At the r²SCAN+rVV10 level, CuMoCl4 (space group P-1, #2) shows a heat of formation of -1.02 eV atom⁻¹.
At the r²SCAN level, KBiF6 (space group P42/mcm, #132) shows a mass per unit volume of 4.28 g/cm^3, a ΔE vs. competing phases of 5 meV per atom and a cohesive energy (E_coh) of 3.43 eV atom⁻¹.
According to LDA, ZrCl (space group R-3m, #166) has an atomic volume of 21.3 Å3/atom. When it is measured, the volume is 22.37 Å³/atom (diffraction).
At the HSE06 level, WTe2 (space group P-3m1, #164) shows a calculated minimum direct energy gap of 1.41 eV.
At the LDA level, Ti4NbOs2Cu (space group P4/mmm, #123) shows an atomic volume of 14.4 Å3/atom.
At the r²SCAN level, VCoGa8 (space group Fd-3m, #227) shows a total magnetic moment per atom of 0.17 μB/atom.
According to HSE06, LiYTe2 (space group Fd-3m, #227) has a calculated electronic band gap of 1.63 eV.
At the HSE06 level, orthorhombic NdFeO3 (remark: 4f moments left out) shows a total magnetic moment per atom of 0.00 μB/atom.
According to r²SCAN+rVV10, MnU2O6 (space group Immm, #71) has a maximum local moment m_max of 4.29 Bohr magnetons, a magnetization of 0.00 T and an energy by which FM order is favored over the best competing order of -3 meV per magnetic atom.
At the r²SCAN+rVV10 level, Na2HfI6 (space group I4/m, #87) shows a calculated electronic band gap of 2.40 eV.
According to r²SCAN, ThPdGa (space group P-62m, #189) has a heat of formation of -0.85 eV atom⁻¹.
At the r²SCAN level, SrAs2O6 (space group P-31m, #162) shows a heat of formation of -1.93 eV atom⁻¹.
According to r²SCAN+U, MnCrTcO6 (space group P42nm) has a heat of formation of -1.94 eV atom⁻¹.
According to a fit to the RPA's screening (on r²SCAN's bands), LiBiTe2 (space group R-3m, #166) has a reciprocal screening length of 1.14 Å⁻¹.
According to r²SCAN+rVV10 with independent particles and HSE06's gap, Ta3SI7 (space group P3m1, #156) (gap: HSE06, wavelength: 808, thickness: 500) has a polarization anisotropy of the absorption onset of 0.06 eV, an α(808 nm) of 5.70 per μm, a maximum theoretical power conversion efficiency (PCE) of a solar absorber layer 500 nm thick of 31.0 % and an electronic contribution to the relative permittivity at the independent-particle level of 8.13.
According to r²SCAN, UAsS (space group P4/nmm, #129) has an atomic volume of 21.4 Å3/atom. In experiments on it, the volume is 20.18 Å³/atom (diffraction).